Computed values

Q: What does r²SCAN+rVV10 give for protactinium pentoxide in No. 46?
A: The magnetic moment is 0.00 μB/atom.

Q: What does r²SCAN+U give for FeRuF8 in C2/m?
A: The volume is 15.6 Å³/atom.

Q: What does r²SCAN (on a learned potential's structures, which DFT didn't relax again where its forces were small, with any size correction from that potential's own relaxations) give for K2MnO2 in Ibam (ion: K, by: vacancy, directions: 1)?
A: The migration barrier for K by vacancies along the easiest path is 0.01 eV.

Q: What does r2SCAN give for UTaN₃ in No. 63?
A: The density is 12.72 g/cm³ and the cohesive energy is 7.06 eV/atom.

Task: estimate the r2SCAN result for Sm₂Lu₂BiSb in No. 107 (remark: 4f moments left out; the magnetic order is undecided).
Answer: largest atomic moment 0.22 μB, magnetisation 0.07 T, size of the spin polarisation at Fermi level 11 % and lead of parallel spins over the best other order 1 meV per magnetic atom

Q: What does r²SCAN+rVV10 give for GaAl₃Te₆ in No. 1?
A: The formation energy is -0.48 eV/atom.

Q: What does r2SCAN give for Sr4Ca2Cd3 in I4/mcm?
A: The volume is 39.0 Å³/atom.

Q: What does PBEsol give for ThMoB₄ in No. 65?
A: The formation energy is -0.62 eV/atom.

Q: What does HSEsol give for Hg2GeSe4 in I-42m?
A: The volume is 27.6 Å³/atom.
When Hg2GeSe4 (I-4) is measured, the volume is 25.87 Å³/atom (150 K, diffraction).

Task: estimate the r2SCAN result for Li₃Mn₂CoP₃ in No. 129.
Answer: density 3.43 g/cm³, cohesive energy 3.58 eV/atom and states at Fermi level 0.101 per eV per atom

Q: What does r²SCAN+rVV10 give for chlorine trifluoride oxide in No. 82?
A: The density is 2.47 g/cm³, the energy above competing phases is 19 meV/atom and the cohesive energy is 1.95 eV/atom.

Task: estimate the PBE against the same mixture result for BePt(CN)₂ in No. 160 (compare: mixture).
Answer: energy in PBE above the mixture of its competing phases 337 meV per atom

Task: estimate the r²SCAN+U result for MgCrO₂ in No. 13.
Answer: shear modulus 87 GPa and Young's modulus 218 GPa

Task: estimate the r²SCAN+U result for MnZrV₂O₈ in No. 119.
Answer: density 4.34 g/cm³ and energy above competing phases 5 meV/atom

Task: estimate the r²SCAN+rVV10 result for Cs₅I₄Br in No. 83.
Answer: calculated least direct gap 4.61 eV

Task: estimate the r2SCAN result for AlNbN₂ in No. 186.
Answer: volume 10.7 Å³/atom

Q: What does r²SCAN+rVV10 give for Li₂GaAlTe₄ in No. 82?
A: The density is 4.36 g/cm³, the energy above competing phases is 1 meV/atom and the cohesive energy is 3.27 eV/atom.

Q: What does r²SCAN+U give for Mg₂FeOsO₆ in No. 146?
A: The formation energy is -2.07 eV/atom.

Task: estimate the HSE06 result for RbAg2SbTe4 in I-42m.
Answer: calculated band gap 0.28 eV

Q: What does r²SCAN+rVV10 give for RbAuCl₃ in No. 12?
A: The volume is 28.1 Å³/atom.

Task: estimate the r2SCAN result for Mg₂ZnP₂ in No. 164.
Answer: electronic permittivity by r2SCAN 9.36

Q: What does PBE give for LiTa3B6 in Amm2?
A: The volume is 9.9 Å³/atom.

Q: What does PBE give for Y₆FeSb₂ in No. 189?
A: The density is 5.65 g/cm³, the energy above competing phases is 9 meV/atom, the cohesive energy is 4.51 eV/atom and the states at Fermi level is 0.88 per eV per atom.

Q: What does r²SCAN+U give for CsBaCrF₆ in No. 216 (remark: the magnetic order is undecided)?
A: The magnetic moment is 0.33 μB/atom.